Calculated properties

monoclinic FePS [P2_1/c] / HSE06 / computed least direct gap: 1.58 eV
hexagonal Mg8N6Zn [P6_3/mcm] / HSE06 / computed least direct gap: 2.18 eV
BaB4O7 [Pnma] / HSE06 / computed least direct gap: 8.54 eV
monoclinic Cu2S2Se2SiZn [C2] / HSE06 / computed least direct gap: 2.07 eV / computed band gap with spin-orbit coupling: 2.04 eV
rhombohedral LaGaO3 [R-3c] / HSE06 / computed least direct gap: 5.60 eV / computed band gap with spin-orbit coupling: 5.47 eV; vs measured: LaGaO3 (Pnma): band gap = 4.4 eV
orthorhombic Rb2SSe2 [Cmc2_1] / HSE06 / computed least direct gap: 2.06 eV / computed band gap with spin-orbit coupling: 1.86 eV
Mg2CdZn2S5 [Cmc21] / HSE06 / computed least direct gap: 3.50 eV / computed band gap with spin-orbit coupling: 3.47 eV
C6H5N3 [Pna21] / HSE06 / computed least direct gap: 4.47 eV
orthorhombic CdMg2S3 [Fdd2] / HSE06 / computed least direct gap: 3.59 eV / computed band gap with spin-orbit coupling: 3.57 eV
tetragonal Ga2SiTe [I-42d] / HSE06 / computed least direct gap: 1.57 eV
tetragonal garnet CaGeO3 / HSE06 / computed least direct gap: 4.69 eV / density: 4.39 g/cm³ / energy above competing phases: 12 meV/atom; vs measured: density = 4.44 g/cm³ (garnet)
monoclinic AlB2BiO6 [C2] / HSE06 / computed least direct gap: 6.18 eV / computed band gap with spin-orbit coupling: 5.16 eV
rhombohedral BiNaS2 [R-3m] / HSE06 / computed least direct gap: 2.25 eV / computed band gap with spin-orbit coupling: 1.49 eV; vs measured: BiNaS2 (alloy, Fm-3m): band gap = 1.4 eV (nanostructure, optical absorption)
monoclinic Al4O7Sn [C2/c] / HSE06 / computed least direct gap: 4.10 eV
triclinic Ga2O6Sr3 [P1] / r²SCAN0 / computed least direct gap: 5.65 eV / density: 4.72 g/cm³ / energy above competing phases: 34 meV/atom
orthorhombic CdGaSbTe [Pmn2_1] / HSE06 / computed least direct gap: 1.05 eV / computed band gap with spin-orbit coupling: 0.82 eV